Computed values

Compound & Symmetry & System & experiment & Method & Remark & Result \\
\hline
Al2PAs & P3m1 & +1.5% uniaxial strain along [11-20], other dimensions held & - & DFT-LDA & - & theoretical energy gap 1.15 eV \\
Zn2CdNiO4 & Amm2 & - & - & PET-OMat-S (machine-learned potential) & without LO-TO splitting & top zone-centre optical mode 547 1/cm \\
NbSSe & - & sheet, -0.75% uniaxial strain in its plane, at right angles to a shortest lattice vector & - & RPBE+SOC & doubtful & E_vac − EF 5.51 eV \\
CdHgSe2 & P63mc & - & - & GGA-PBEsol & - & stiffness matrix element C44 12.08 GPa; νH 0.373; longitudinal sound velocity vl (polycrystalline) 3.219 km/s; S-wave velocity of the polycrystalline material 1.448 km/s; θD from elastic constants 158.9 K \\
HfTe2 & P-3m1 & +2% isotropic strain within the (0001) plane & - & DFT-LDA & - & average DOS within approximately ±0.2 eV of the Fermi level 0.281 states/eV per atom; mean Fermi velocity ⟨vF⟩ 4.557 10⁵ m/s \\
Nb4CN3 & Pm-3m & - & - & GGA-PBEsol & doubtful: it includes the strain energy of another functional's geometry & heat of formation -1.05 eV atom⁻¹ \\
Sr2HfRuO6 & C2/m & +1.5% biaxial strain in the (001) plane & - & GGA-PBEsol & - & magnetization M 0.20 Bohr magnetons per atom \\
Co3TeO6 & R-3 & - & - & GGA-PBEsol & - & theoretical density 6.163 g/cc; ⟨dNN⟩ 1.951 angstrom; cell length a 8.264 angstrom; lattice parameter c 10.94 angstrom; ⟨d⟩ from the Co site to its 6 NNs 2.118 angstrom \\
Y2ScInN4 & R3m & - & - & DFT-LDA & doubtful: it includes the strain energy of another functional's geometry & heat of formation -1.58 eV atom⁻¹ \\
GeSi2N4 & Pm & +1% isotropic strain within the (001) plane & - & GGA-PBE & - & distance from Ge to its farthest first-shell neighbor 1.875 angstrom; (001) out-of-plane strain -0.722 % \\
Co5CuS8 & F-43m & - & - & PET-OMat-S (machine-learned potential) & - & mean atomic volume 14.8 Å³/atom \\
Zn2AgBiO4 & Pmc21 & - & - & MACE-MPA-0 (machine-learned potential) & - & lowest zone-centre optic mode frequency (negative when imaginary) 18.32 1/cm \\
GeBiSbS4 & - & two-dimensional structure, isotropic in-plane strain of +3.2% & - & PET-OMAD-S (machine-learned potential) & - & E_strain 10.49 meV/atom; mean normal membrane stress (tension positive) 2.510 N/m \\
PbSnSr2O6 & P4/mmm & - & - & r2SCAN meta-GGA & doubtful: the gap is so narrow that the bands may be crossed or inverted & theoretical minimum direct energy gap 1.254 eV \\
rock-salt SnS & Fm-3m & lattice fixed to that of SnSe & unstrained SnS (Pnma): longitudinal speed of sound = 3715 m/s (ultrasonic pulse echo), transverse speed of sound = 1701 m/s (ultrasonic pulse echo); unstrained SnS (orthorhombic, Pnma): Debye temperature = 270 K (80 K) & DFT-LDA & - & longitudinal sound velocity vl (polycrystalline) 4.112 km/s; S-wave velocity of the polycrystalline material 2.487 km/s; θD from elastic constants 278.0 K \\
V2Ni & Fm-3m & - & - & SevenNet-0 (machine-learned potential) & - & mean atomic volume 14.3 Å³/atom \\
HfCoAgF7 & Cmcm & - & - & PBE+U & - & heat of formation -3.01 eV atom⁻¹ \\
3C-Ag & - & - & C44 = 46 GPa (single crystal, 300 K), Poisson's ratio = 0.369 (300 K), longitudinal speed of sound = 3.65 km/s (isotropic), transverse speed of sound = 1.59 km/s (293 K, isotropic solid), Debye temperature = 216 K (from elastic constants, from sound velocities) & GGA-PBE & - & stiffness matrix element C44 43.53 GPa; νH 0.361; longitudinal sound velocity vl (polycrystalline) 3.602 km/s; S-wave velocity of the polycrystalline material 1.681 km/s; θD from elastic constants 215.9 K \\
Cd4S3Se & Cm & -4.5% isotropic strain within the (001) plane & - & HSE06@PBE & - & theoretical minimum direct energy gap 1.615 eV \\
TiZrS4 & I-4m2 & - & - & GGA-PBEsol & - & mean atomic volume 21.1 Å³/atom \\
Ni3Co & R-3m & uniaxially strained by -1.5% along [0001] & unstrained Co0.25Ni0.75 (alloy, Fm-3m): saturation moment per atom = 0.89 μB & r2SCAN meta-GGA & - & magnetization M 0.98 Bohr magnetons per atom \\
orthorhombic ScLaO3 & - & uniaxially strained by +4.5% along [100] & - & MACE-MPA-0 (machine-learned potential) & - & E_strain 14.99 meV/atom; uniaxial stress (+ tensile, − compressive) 8.013 GPa \\
CuNiCo & P3m1 & - & - & GGA-PBE & - & magnetization M 0.73 Bohr magnetons per atom \\
Sn5Ge3O8 & Cm & at a pressure of 0.5 GPa & - & HSE06@PBE & - & theoretical energy gap 2.16 eV \\
Ni2Mg2OF6 & Fd-3m & - & - & PBE+U & - & mean atomic volume 11.2 Å³/atom \\
PtPdNi2Si4 & Pm & -0.8% biaxial strain in the (001) plane & - & PET-OMat-S (machine-learned potential) & - & E_strain 1.221 meV/atom; average of the two in-plane principal stresses (tension taken as positive) -1.828 GPa \\
Hf2SiN4 & I-42d & +1.2% isotropic strain within the (001) plane & - & GGA-PBE & - & mean atomic volume 12.6 Å³/atom \\
Li4OI2 & I4/mmm & - & - & GGA-PBEsol & - & theoretical density 3.951 g/cc; ⟨dNN⟩ 2.205 angstrom; cell length a 4.057 angstrom; lattice parameter c 15.19 angstrom; average distance from the Li site to the atoms in its nearest-neighbour shell 1.972 angstrom \\
Sc2S2Se & I-4m2 & at a pressure of 6 GPa & - & GW (G₀W₀@PBE) & doubtful: the step to a band edge, which was taken from another method's bands, may not hold here & theoretical energy gap 1.26 eV \\
NbS2Cl2 & C2/m & uniaxially strained by -1.6% along [100] & unstrained NbS2Cl2 (C2/m): volume = 21.75 Å³/atom (diffraction) & DFT-LDA & - & mean atomic volume 19.9 Å³/atom \\
PbGe5C2 & P3m1 & at a pressure of 8 GPa & - & SevenNet-0 (machine-learned potential) & - & mean atomic volume 16.6 Å³/atom \\
SnCdS3 & R3m & - & - & PBE+D3(BJ) & - & cell length a 3.844 angstrom; lattice parameter c 25.30 angstrom; theoretical density 5.037 g/cc; ⟨dNN⟩ 2.565 angstrom; shortest S–neighbor distance in the first coordination shell 2.458 angstrom; distance from S to its farthest first-shell neighbor 3.054 angstrom \\